Computed values

[PET-OMAD-S (machine-learned potential)] TiAl3 (titanium trialuminide) (Cmmm): incompressibility = 100 GPa [experiment: TiAl3 (I4/mmm): bulk modulus 97 GPa (ultrasonic pulse echo)]